Formula  Symmetry  System  Theory  Remark  Result  lab value
ZrSnS4  P2/m  sheet, 2 layers  PBE+D3(BJ)  -  ionization potential (IP) 6.56 eV  -
FePt2Hg  P4/mmm  (110) slab, 6.1-Å-thick slab  PBE  -  surface energy per unit area 1.30 J m⁻²  -
RuNiGeSi  P2_1  -  SevenNet-0 (machine-learned potential)  -  shear modulus (VRH average) 33.05 GPa; E_Hill 92.34 GPa; polycrystalline Poisson's ratio ν (Hill average) 0.397; longitudinal sound speed in the polycrystalline material 4.818 km s⁻¹; polycrystalline transverse sound velocity 1.990 km s⁻¹; Debye characteristic temperature from elastic data 285.4 K  -
PdNiSi2  Pmm2  (110) surface, 11.4 Å film  r²SCAN  doubtful  workfunction 4.80 eV  -
Ga6Al2P7As  P3m1  neutral aluminum vacancy (V_{Al}) (next to 4 P), simulation box of 48 atoms  LDA  -  computed ε(lowest unoccupied) − ε(highest occupied) 0.000 eV  -
BeSnAs2  R3m  (11-20) surface, 4.0 Å film  SCAN  doubtful: it includes the strain energy of another functional's geometry  surface energy per unit area 0.57 J m⁻²  -
Ta2Nb3N5  P-6m2  neutral niobium vacancy (V_{Nb}) (site 1 of 2), 40-atom cell, chemical potentials of the pure elements  PBEsol  -  energy of formation 4.02 eV  -
Sc4YN5  C2/m  -  r²SCAN  -  unit cell dimension a 10.75 Å; b lattice parameter 3.240 Å; unit-cell parameter c 7.952 Å; β (conventional cell) 119.5 °  -
Ca2ZrTiO6  I4/m  -  LDA  -  mass density 4.473 g/cm3; mean distance to the closest neighbouring atom 2.039 Å; unit cell dimension a 5.431 Å; unit-cell parameter c 7.936 Å; mean separation ⟨d⟩ between calcium and its 8 closest neighbors 2.563 Å  -
BaCd2Sb2  P-3m1  -  PET-OMat-S (machine-learned potential)  -  E_f -0.53 eV atom⁻¹  -
YGaAl2N4  P-42m  neutral yttrium vacancy (V_{Y}), 32-atom cell, chemical potentials of the pure elements  MS2  doubtful: it includes the strain energy of another functional's geometry  energy of formation 7.22 eV  -
SiGe  P3m1  neutral Ge-on-Si antisite (site 1 of 6), 48-atom cell  LDA  -  average outward relaxation of the first-neighbor shell around the defect 0.033 Å; largest atomic shift in the host crystal 0.041 Å  -
AuCuSn8  C222  -  PBE  doubtful  density of states within about 0.2 eV of the Fermi energy 0.487 states/eV per atom  -
CaF2  Fm-3m  O substituting for F, 1 in 32  SevenNet-0 (machine-learned potential)  -  substitution energy 3.56 eV  -
SrPb3  Pm-3m  -  PBE  -  average volume per atom 32.3 Å3/atom  SrPb3 (P4/mmm): volume = 30.84 Å³/atom (diffraction)
SiGeCO6  P2  -  LDA  -  E_f -1.92 eV atom⁻¹  -
AlGa5Te3Se3  -  sheet  PBE  doubtful: the cell and its end members may not have kept one structure  E_mix (reference: Al2TeSe and Ga2TeSe sheets of the same type) 5.381 meV per atom  -
W3MoS2Se6  Pm  bismuth at the selenium position (Bi_{Se}) (site 5 of 6), site fraction 1/12  PBE  doubtful: the moment doesn't fit the electron count, so bands are partly filled on this k-mesh  net spin magnetisation per cell 0.750 Bohr magnetons; maximum site-projected spin moment 0.188 Bohr magnetons  -
NbWMo2  Cmmm  (010) surface, 9.0 Å film  PBE  doubtful: it includes the strain energy of another functional's geometry  surface energy per unit area 2.82 J m⁻²  -
rutile (TiO2)  -  (100) slab, 4.6-Å-thick slab  HSEsol  -  computed minimum vertical band gap 4.912 eV  bulk TiO2 (rutile, P42/mnm): smallest direct gap = 3.2 eV
Y3Cu2  P6_3/m  -  PBE+rVV10L  -  density of states within about 0.4 eV of the Fermi energy 1.120 states/eV per atom  -
W2Mo2S3Se5  P3m1  vanadium at the molybdenum position (site 1 of 2), site fraction 1/6  PBE+D3(BJ)  -  substitution energy 0.05 eV  -
Mg2CdZnO4  P3m1  (11-20) slab, 6.7-Å-thick slab  PBE  -  CBM depth below vacuum 4.02 eV  -
Sb4SSe2Te3  Cm  sheet, 1 layer  r2SCAN+D3(BJ)  -  E_f -0.16 eV atom⁻¹  -